Computed values

DFT (PBEsol) predicts that Sn$_2$HfGeO$_8$ (space group Imm2) (remark: without LO-TO splitting) has a maximum zone-center phonon frequency (no LO-TO splitting) of 780 1/cm.
r2SCAN meta-GGA predicts that Pd$_4$Nb (space group I4/m) (-1.5% biaxial strain in the (001) plane, other dimensions held) has an electronic density of states near the Fermi level (within about 0.2 eV) of 0.700 states/eV per atom, an E(ε) − E(0) of 9.547 meV/atom and a direction-averaged in-plane stress σ$_{ip}$ (positive for tension) of -6.999 GPa.
r2SCAN-L predicts that W3VCN (space group Imm2) (+3% biaxial strain in the (010) plane) has a calculated bandgap of 0.00 eV.
DFT (PBEsol) gives Al3NP2 (space group P-4m2) (+3% uniaxial strain along [001], other dimensions held) an E(ε) − E(0) of 5.869 meV/atom and a longitudinal stress in uniaxial tension (+) or compression (−) of 3.872 GPa.
DFT (PBEsol) gives Ni$_2$PtMo (space group I4/mmm) a c-axis Drude plasma frequency of 2.837 eV, a direction-averaged ρλ of 8.507 10⁻¹⁶ Ω m², a ρλ figure of merit for basal-plane transport of 6.437 10⁻¹⁶ Ω m², a (ρλ)_c of 23.86 10⁻¹⁶ Ω m², an energy difference ΔE with respect to the I-4m2 phase of 55.48 meV/atom and a ν$_H$ of 0.327.
r2SCAN meta-GGA predicts that Tl$_4$Hg$_2$Cl$_3$F (space group C222) has an enthalpy of formation of -0.97 eV per atom.
HSE06 hybrid DFT gives cubic Rb$_2$S a calculated bandgap of 2.87 eV.
LAK predicts that Bi$_2$CdSrCs$_2$ (space group P-4m2) has a calculated bandgap of 0.35 eV.
HSE06+D3(BJ) predicts that HfSSe (space group P3m1) (+2% biaxial strain in the (0001) plane, other dimensions held) has a calculated bandgap of 1.21 eV.
r2SCAN meta-GGA predicts that Al$_3$Ag$_2$La (space group P6/mmm) (on the lattice of LaPd2Al3) has a resistivity ρ at 300 K of 14.9 μΩ·cm.
PET-MAD-S 1.6 (machine-learned potential) gives PdLa$_2$Si$_3$ (space group Pmm2) (+3% biaxial strain in the (001) plane, other dimensions held) (remark: without LO-TO splitting) a maximum zone-center phonon frequency (no LO-TO splitting) of 356 1/cm.
LAK predicts that rocksalt HfN (space group Fm-3m) (+2.4% uniaxial strain along [111]) has an electronic density of states near the Fermi level (within about 0.2 eV) of 0.298 states/eV per atom and a Fermi velocity averaged over the Fermi surface of 10.80 10⁵ m/s.
DFT (PBEsol) predicts that Mg$_2$Rh$_6$Ca$_3$Sr (space group R3m) has a cell volume per atom of 18.5 A^3/atom.
PET-OMat-S+D3(BJ) (machine-learned potential) predicts that beta-GaSe (space group P6$_3$/mmc) (remark: without LO-TO splitting) has a maximum zone-center phonon frequency (no LO-TO splitting) of 299 1/cm. In experiments on it, the highest zone-centre phonon is 306.4 cm⁻¹ (hexagonal layered (beta), single crystal, Raman scattering).
r2SCAN meta-GGA gives AgScSe$_2$ (space group P-3m1) a cell volume per atom of 21.8 A^3/atom.
DFT (PBEsol) predicts that Al$_3$In$_4$N$_7$ (space group R3m) has an electron band mass of 0.09 m₀.